DFT results

PBE+D3(BJ) run on TaSe2 [C2/m], sheet, 2 layers finished: calculated band-gap energy = 0.00 eV [observed: bulk TaSe2 (P63/mmc): band gap = 0 eV (a metal, no gap)]
DFT (LDA) run on K, slab model of the (111) surface, with a thickness of about 12 Å finished: work function φ = 2.36 eV
optB88-vdW run on Ga3PAsSb [P3m1], (11-20) surface, 4.1 Å film (remark: doubtful: it includes the strain energy of another functional's geometry) finished: surface energy γ = 0.54 J m-2
DFT-r2SCAN run on W2C [Pbcn], B substituting for C, 1 in 8 (remark: doubtful: it includes the strain energy of another functional's geometry) finished: substitution energy E_sub = -0.28 eV
PET-OMat-S (machine-learned potential) run on NbWSe2Te2 [P3m1, trigonal], chlorine replacing selenium (next to 3 Nb), 1 of 8 replaced (remark: doubtful: it includes the strain energy of another functional's geometry) finished: substitution energy E_sub = -0.93 eV
HSE06@PBE run on indium gallium aluminum phosphide In4GaAlP6 [Pm, monoclinic] finished: calculated band-gap energy = 1.51 eV
DFT (LDA) run on ordered Pd3Zn0.5Hg0.5 [P-6m2, hexagonal], neutral zinc antisite on the palladium site (site 1 of 2), supercell size: 24 atoms, reference: pure elements finished: E_form = -0.94 eV
HSE06@PBE run on ordered Sn0.5Si0.5O2(100) surface [P-421m, tetragonal], 8.9 Å thin film finished: ionization potential (IP) = 8.97 eV
rev-vdW-DF2 run on hexagonal GeSb4Te7 [P-3m1], neutral Te vacancy (site 1 of 4), 36-atom cell, from the pure elements (remark: doubtful) finished: E_form = 1.61 eV
DFT-PBEsol run on MoGeSi [Pnma, orthorhombic], neutral silicon vacancy, cell size N_atoms = 24 finished: electronic density of states near the Fermi level (within about 0.4 eV) = 0.413 states/eV per atom
DFT-PBE run on chalcopyrite CdGeAs2 [I-42d, tetragonal] (remark: doubtful: it includes the strain energy of another functional's geometry) finished: ΔH_f = -0.06 eV/atom [observed: formation enthalpy = -64.8 kJ/mol]
PBE+D3 run on AlN, sheet finished: average in-plane Young's modulus of the sheet = 115.7 N/m
DFT-PBEsol run on InGa3P3As [P1, triclinic] finished: hole effective mass (harmonic mean over directions) = 0.156 mₑ
DFT-PBEsol run on strontium chromium nitride Sr3CrN3 [P63/m, hexagonal] finished: ΔH_f = -0.96 eV/atom
DFT-PBEsol run on tantalum nitride TaN [P-6m2, hexagonal], tungsten replacing tantalum, biaxial ε_∥ = -2.4% on (0001), doping level 1/18 finished: lattice parameter a = 2.854 Å, length of lattice vector c = 2.893 Å, average nearest-neighbor distance at the 6-coordinate dopant site = 2.175 Å, ΔV_atom/V_atom = -0.196 %
DFT-HSE06 run on TiHf2S6, sheet finished: ionization potential (IP) = 6.63 eV